DFT results

crystal & symmetry & lab value & functional & result \\
\hline
orthorhombic CaY2Se4 & Imma, no. 74 & - & PET-OMAD-S (machine-learned potential) & shear modulus (Hill average) 28.00 GPa; Young's modulus (Hill average) 68.68 GPa; Poisson's ratio (Hill average) 0.226; longitudinal speed of sound in a polycrystal 4.128 km/s; transverse speed of sound in a polycrystal 2.455 km/s; elastic Debye temperature 268.9 K \\
ScNbO4 & C2/c & - & MACE-MPA-0 (machine-learned potential) & shear modulus (Hill average) 48.15 GPa; Young's modulus (Hill average) 129.8 GPa; Poisson's ratio (Hill average) 0.348; longitudinal speed of sound in a polycrystal 6.504 km/s; transverse speed of sound in a polycrystal 3.143 km/s; elastic Debye temperature 466.4 K \\
K3AgAu2As2 & C2/m & - & DFT-HSE06 & shear modulus (Hill average) 9.61 GPa; Young's modulus (Hill average) 25.39 GPa; energy of mixing from K3Au3As2 and K3Ag3As2 in the R-3m structure -7.325 meV/atom; Poisson's ratio (Hill average) 0.321; longitudinal speed of sound in a polycrystal 2.549 km/s; transverse speed of sound in a polycrystal 1.308 km/s \\
MgB2GeO6 & R-3 & - & DFT-PBEsol & shear modulus (Hill average) 98.19 GPa; Young's modulus (Hill average) 244.0 GPa; elastic constant C11 387.9 GPa; elastic constant C12 108.7 GPa \\
orthorhombic Ba2Sb2O7 & Cmcm, no. 63 & - & MACE-MPA-0 (machine-learned potential) & shear modulus (Hill average) 41.41 GPa; Young's modulus (Hill average) 109.5 GPa; highest zone-centre vibration of the computed cell 716.5 cm⁻¹; Poisson's ratio (Hill average) 0.322; longitudinal speed of sound in a polycrystal 5.150 km/s; transverse speed of sound in a polycrystal 2.637 km/s \\
hexagonal YScPt & P-62m, no. 189 & - & PET-OMAD-S (machine-learned potential) & shear modulus (Hill average) 29.37 GPa; Young's modulus (Hill average) 79.60 GPa; elastic constant C11 131.8 GPa; elastic constant C12 83.87 GPa; elastic constant C13 66.67 GPa; elastic constant C33 127.7 GPa \\
tetragonal Ba5O4 & I4/m, no. 87 & - & MACE-MPA-0 (machine-learned potential) & shear modulus (Hill average) 20.31 GPa; Young's modulus (Hill average) 50.96 GPa; elastic constant C11 50.88 GPa; elastic constant C12 15.43 GPa; elastic constant C13 31.80 GPa; elastic constant C33 65.63 GPa \\
triclinic ordered Zn0.2Cd0.8Se0.2S0.8 & P1, no. 1 & - & PET-MAD-S 1.6 (machine-learned potential) & shear modulus (Hill average) 18.31 GPa; Young's modulus (Hill average) 49.93 GPa; highest zone-centre vibration of the computed cell 300.9 cm⁻¹; energy of mixing from ZnCd4Se5 and ZnCd4S5 in the I-4 structure 1.868 meV/atom; Poisson's ratio (Hill average) 0.363; longitudinal speed of sound in a polycrystal 4.189 km/s \\
trigonal Pd3AgCu2 & P-3m1, no. 164 & - & EAM (force field) & shear modulus (Hill average) 41.41 GPa; Young's modulus (Hill average) 114.0 GPa; elastic constant C11 230.8 GPa; elastic constant C12 130.9 GPa; elastic constant C13 109.1 GPa; elastic constant C33 234.7 GPa \\
monoclinic La2NiTiO6 & P2_1/c, no. 14 & ordered moment = 2.05 μB (for Ni, 1.5 K, neutron powder diffraction) & DFT-PBEsol & shear modulus (Hill average) 74.43 GPa; Young's modulus (Hill average) 194.8 GPa; largest spin moment on one atom 1.534 μB; Poisson's ratio (Hill average) 0.309; longitudinal speed of sound in a polycrystal 6.317 km/s; transverse speed of sound in a polycrystal 3.323 km/s \\
orthorhombic CaIrGa4 & Pmma, no. 51 & - & PET-MAD-S 1.6 (machine-learned potential) & shear modulus (Hill average) 44.72 GPa; Young's modulus (Hill average) 112.8 GPa; Poisson's ratio (Hill average) 0.261; longitudinal speed of sound in a polycrystal 4.241 km/s; transverse speed of sound in a polycrystal 2.412 km/s; elastic Debye temperature 302.3 K \\
orthorhombic GaAlNP & Pmn2_1, no. 31 & - & DFT-PBEsol & shear modulus (Hill average) 56.57 GPa; Young's modulus (Hill average) 145.7 GPa; Poisson's ratio (Hill average) 0.288; Vickers hardness (empirical estimate) 8.542 GPa \\
MgTaZnSn & P-1 & - & PET-MAD-S 1.6 (machine-learned potential) & shear modulus (Hill average) 44.82 GPa; Young's modulus (Hill average) 117.3 GPa; Poisson's ratio (Hill average) 0.308; longitudinal speed of sound in a polycrystal 4.264 km/s; transverse speed of sound in a polycrystal 2.245 km/s; elastic Debye temperature 284.2 K \\
monoclinic Pd2Au2AgCu2 & C2/m, no. 12 & - & EAM (force field) & shear modulus (Hill average) 37.58 GPa; Young's modulus (Hill average) 104.2 GPa; Poisson's ratio (Hill average) 0.387; longitudinal speed of sound in a polycrystal 3.897 km/s; transverse speed of sound in a polycrystal 1.676 km/s; elastic Debye temperature 229.0 K \\
Ta2W3Mo4 & P-3m1 & - & EAM (force field) & shear modulus (Hill average) 117.5 GPa; Young's modulus (Hill average) 306.3 GPa; elastic constant C11 417.6 GPa; elastic constant C12 180.9 GPa; elastic constant C13 178.3 GPa; elastic constant C33 420.1 GPa \\
monoclinic ordered Sn0.5Ge0.25Si0.25 & P2_1/m, no. 11 & - & SevenNet-0+D3(BJ) (machine-learned potential) & shear modulus (Hill average) 12.34 GPa; Young's modulus (Hill average) 34.22 GPa; Poisson's ratio (Hill average) 0.386; Vickers hardness (empirical estimate) 1.864 GPa; longitudinal speed of sound in a polycrystal 3.629 km/s; transverse speed of sound in a polycrystal 1.563 km/s \\